Calculated properties

We ran revPBE on cadmium zinc titanium selenide (CdZnTiSe4) in I-4, #82 (remark: doubtful: it includes the strain energy of another functional's geometry) and found that its formation energy is -0.70 eV per atom.
We ran PBEsol+D3 on indium monophosphide in R-3m, #166 (pressure: 12 GPa) (remark: doubtful: the gap is so narrow that the bands may be inverted) and found that its mean electron effective mass is 0.21 electron masses. In the lab, InP (phase not stated) shows an electron mass of 0.077 m_e (single crystal, 77 K, n-type, band-edge mass extrapolated to zero field, infrared cyclotron resonance).
We ran SevenNet-0 (machine-learned potential) on zirconium tungsten nitride (ZrWN2) in P3m1, #156 and found that its bulk modulus is 319 GPa.
When alpha-cristobalite silicon(IV) oxide in P41212, #92 is calculated with DFT-PBEsol, the volume is 14.9 Å³ per atom. When it is measured, the volume is 14.27 Å³/atom (diffraction).